Calculated properties

[r²SCAN] Sc2TiN3 (P-3m1, #164): V/N = 11 Å3/atom
[GGA-PBEsol] Ga4AsBi3 (P-43m): min. optical phonon freq. at Γ (imag. as negative) = 35.06 cm⁻¹, reflectance at 589 nm = 43.60 %, n at 589 nm = 3.792, Im(ñ) at 589 nm = 1.983, n at 193 nm = 0.724, Im(ñ) at 193 nm = 2.110
[GGA-PBEsol] CaAgO2 (P4/mmm, #123): electronic density of states near the Fermi level (within about 0.2 eV) = 0.320 states/eV per atom, mean Fermi velocity ⟨v_F⟩ = 5.779 10⁵ m/s
[HSE] MnRu4Sn3 (I4/mmm, #139): net magnetic moment μ = 0.0 μB/atom
[GGA-PBEsol] Ta2CrSi2C5 (P3m1, #156) (remark: doubtful): volumetric mass density = 7.404 g/cm3, average distance from each atom to its closest neighbor = 1.953 Å, unit cell dimension a = 3.194 Å, unit-cell edge length c = 26.92 Å, mean distance between the chromium site and the 4 closest atoms = 1.939 Å
[r2SCAN+rVV10] TiSnPtS6 (P-31c, #163): V/N = 21 Å3/atom
[PET-OMat-S (machine-learned potential)] CoNiZnO4 (Imma, #74), under an applied pressure of 2.5 GPa: V/N = 10 Å3/atom
[PET-OMAD-S (machine-learned potential)] V2Pt3 (I4/mmm, #139): min. optical phonon freq. at Γ (imag. as negative) = 72.80 cm⁻¹
[r²SCAN] VRe7 (P4/mmm, #123): elastic stiffness constant C33 = 483.3 GPa, elastic stiffness constant C44 = 187.1 GPa, Poisson's ratio (Voigt–Reuss–Hill average) = 0.322, longitudinal wave speed c_L in a polycrystal = 5.386 km/s, v_t (polycrystal) = 2.759 km/s, Debye temperature from elastic constants = 376.6 K
[HSEsol] Ti2ZrMoS8 (P2/m, #10), in the Ti2ZrMoSe8 lattice: maximum local spin moment = 1.569 μ_B
[GGA-PBEsol] powellite (calcium molybdate), -2% equibiaxial strain in (001) (remark: without LO-TO splitting): highest optical phonon frequency at Γ = 883 cm⁻¹ [experiment: unstrained CaMoO4 (I41/a): highest zone-centre phonon = 879 cm⁻¹ (spontaneous Raman)]
[SevenNet-0 (machine-learned potential)] Li3ScBi2 (P-3m1, #164) (remark: without LO-TO splitting): highest optical phonon frequency at Γ = 315 cm⁻¹
[HSE] LiCa2AlSe4 (I-4, #82): bulk modulus B_0 = 34 GPa
[r²SCAN] Ru2Nb2C3 (C2/m, #12), -1% equibiaxial strain in (010): maximum distance from C to its first-shell neighbors = 2.248 Å, out-of-plane strain normal to (010) = 0.821 %
[GGA-PBEsol] Zr5Cd2C3 (R-3m, #166) (remark: without LO-TO splitting): highest optical phonon frequency at Γ = 592 cm⁻¹
[DFT-LDA] Ta2TiMoSi4 (Pmm2), -1% uniaxial strain along [010]: V/N = 15 Å3/atom
[SevenNet-0 (machine-learned potential)] V6MoRu (P4/mmm): min. optical phonon freq. at Γ (imag. as negative) = 81.44 cm⁻¹
[GGA-PBEsol] Hf3Co2Ag3 (P-62m): electronic density of states near the Fermi level (within about 0.2 eV) = 0.663 states/eV per atom
[HSE06+D3(BJ)] C4H6Se2 (Fdd2, #43): calculated lowest direct bandgap = 4.120 eV
[r²SCAN] chalcopyrite CuAlS2 (I-42d), +2% biaxial strain in the (110) plane: out-of-plane strain normal to (110) = -1.494 %
[GGA-PBEsol] cubic CaVO3 (Pm-3m) (remark: doubtful: the k-mesh, or the interpolation on it, may be too coarse): net magnetic moment μ = 0.1 μB/atom
[r²SCAN] AuIn2 (Pnma, #62), -3% (001) biaxial strain, out-of-plane dimension fixed: average distance from each atom to its closest neighbor = 2.786 Å, distance from gold to the closest atom in its first coordination shell = 2.713 Å, maximum distance from Au to its first-shell neighbors = 3.076 Å
[r²SCAN] Ni5Cu4Bi2Sb (P3m1, #156), in the Ni5Cu4Sn2Sb lattice: average distance from each atom to its closest neighbor = 2.522 Å, mean distance between the Bi site and its first-shell neighbors = 2.706 Å
[MS0] Cu6Sn (R-3m): electronic density of states near the Fermi level (within about 0.2 eV) = 0.292 states/eV per atom
[PBEsol+D3(BJ)] H4SnNCl3 (R3, #146) (remark: doubtful: it relaxed to a cell whose proportions differ from the given one's by over 8%): reciprocal of the direction-averaged inverse hole effective mass = 0.269 m0
[SevenNet-0 (machine-learned potential)] La4Au3Ag (Pmm2): min. optical phonon freq. at Γ (imag. as negative) = 21.96 cm⁻¹
[GGA-PBEsol] GST124, atomically thin sheet, uniaxial ε = -1% along the shortest lattice translation: average distance from each atom to its closest neighbor = 2.938 Å, thickness t measured between outermost atomic centres = 10.95 Å, distance from germanium to the closest atom in its first coordination shell = 2.784 Å, maximum distance from Ge to its first-shell neighbors = 2.797 Å, transverse in-plane strain ε_trans = 0.236 %
[AM05] SrMg2Ti2O7 (P1): calculated band-gap energy = 2.1 eV
[r²SCAN] K2ZrBr5Cl (I4mm, #107): calculated lowest direct bandgap = 3.045 eV
[GFN1-xTB (tight binding)] ordered Ta0.1Nb0.9 (P4/mmm, #123): V/N = 19 Å3/atom
[MACE-MPA-0 (machine-learned potential)] ordered Nb0.5Ta1.5C (C2/m, #12), -1.5% equibiaxial strain in (001): V/N = 14 Å3/atom
[PBEsol+D3(BJ)] Al5N3PAs (Imm2, #44): electronic density of states near the Fermi level (within about 0.2 eV) = 0.048 states/eV per atom